rhombohedral ordered Ta$_{0.6}$Nb$_{0.4}$C [R$\bar{3}$m], under uniaxial strain of +1% in the [11$\bar{2}$0] direction; DFT-PBEsol; a: 3.145 angstrom; c lattice constant: 38.43 angstrom; volumetric mass density: 11.87 g/cm³; nearest-neighbor distance averaged over all atoms: 2.216 angstrom; min. Nb–1NN distance: 2.219 angstrom; maximum distance from Nb to its first-shell neighbors: 2.239 angstrom
WZrS$_{4}$, atomically thin sheet, uniaxially strained in-plane by +0.5%, normal to a shortest lattice vector; DFT-PBE; a: 3.333 angstrom; unit-cell parameter b: 5.953 angstrom; nearest-neighbor distance averaged over all atoms: 2.460 angstrom; distance between the outermost atomic planes: 3.202 angstrom; min. S–1NN distance: 2.442 angstrom; maximum distance from S to its first-shell neighbors: 2.632 angstrom
tetragonal NdAlGe [I4$_{1}$md], biaxial ε$_{∥}$ = +1.2%, (001) plane; DFT (LDA); a: 4.213 angstrom; c lattice constant: 14.50 angstrom; volumetric mass density: 6.294 g/cm³; nearest-neighbor distance averaged over all atoms: 2.676 angstrom; min. Nd–1NN distance: 3.205 angstrom; maximum distance from Nd to its first-shell neighbors: 3.215 angstrom; vs experiment: unstrained NdAlGe (tetragonal LaPtSi type, I41md): a = 4.231, c = 14.636 Å (173 K, single crystal x-ray diffraction)
ZrO2 [P42/nmc]; DFT-PBEsol; a: 3.585 angstrom; c lattice constant: 5.178 angstrom; volumetric mass density: 6.149 g/cm³; nearest-neighbor distance averaged over all atoms: 2.074 angstrom; min. O–1NN distance: 2.074 angstrom; maximum distance from O to its first-shell neighbors: 2.074 angstrom; vs experiment: a = 5.11 Å (tetragonal, face-centred fluorite-type cell), density = 6.05 g/cm³ (tetragonal, ceramic, Y2O3-stabilised (Y-TZP))
orthorhombic Ga$_{6}$P$_{5}$As [Pmm2]; DFT-PBE; a: 3.923 angstrom; unit-cell parameter b: 11.77 angstrom; c lattice constant: 5.535 angstrom; volumetric mass density: 4.212 g/cm³; nearest-neighbor distance averaged over all atoms: 2.390 angstrom; min. P–1NN distance: 2.378 angstrom
2H-MoTe$_{2}$, under uniaxial strain of +2.4% in the [1$\bar{1}$00] direction; rVV10; a: 3.659 angstrom; c lattice constant: 14.15 angstrom; volumetric mass density: 7.218 g/cm³; nearest-neighbor distance averaged over all atoms: 2.765 angstrom; min. Mo–1NN distance: 2.765 angstrom; maximum distance from Mo to its first-shell neighbors: 2.784 angstrom; vs experiment: unstrained MoTe2 (2H, P63/mmc): a = 3.519, c = 13.964 Å (slightly Te-deficient, MoTe2-x with x 0.01-0.1); unstrained MoTe2 (hexagonal, P63/mmc): density = 7.7 g/cm³ (298 K)
orthorhombic Fe$_{4}$Ni$_{3}$ [Immm], biaxial ε$_{∥}$ = -2.4%, (001) plane; DFT-PBEsol; a: 2.418 angstrom; unit-cell parameter b: 3.414 angstrom; c lattice constant: 17.84 angstrom; volumetric mass density: 9.010 g/cm³; nearest-neighbor distance averaged over all atoms: 2.418 angstrom; min. Ni–1NN distance: 2.418 angstrom
BiSb3Te6, sheet; DFT-PBE; a: 4.338 angstrom; unit-cell parameter b: 7.533 angstrom; nearest-neighbor distance averaged over all atoms: 3.044 angstrom; distance between the outermost atomic planes: 7.474 angstrom